Computed values

- Rb2PdHg2Cl8 [C2/m, no. 12]: PBEsol volume per atom 27.5 Å³/atom [measured: volume = 27.85 Å³/atom (diffraction)]